CuAl5S8 (P-4), no spin; r2SCAN+rVV10; theoretical energy band gap: 1.63 eV
InP (Pa-3); PBEsol; cell volume per atom: 23.0 Å3/atom [experiment: InP (F-43m): volume = 25.03 Å³/atom (diffraction)]
rhombohedral HgAsP(0001) surface (R3m, rhombohedral); HSE06, as a correction to r2SCAN+rVV10 (remark: from the mean of two unlike faces); E_vac − E_VBM (HSE06): 5.20 eV; electron affinity χ of the lowest-energy surface calculated with HSE06: 4.32 eV
monoclinic ordered RuSe₁.₅S₀.₅ (P2₁, monoclinic); r2SCAN+rVV10; shear modulus: 110 GPa; Young's modulus: 270 GPa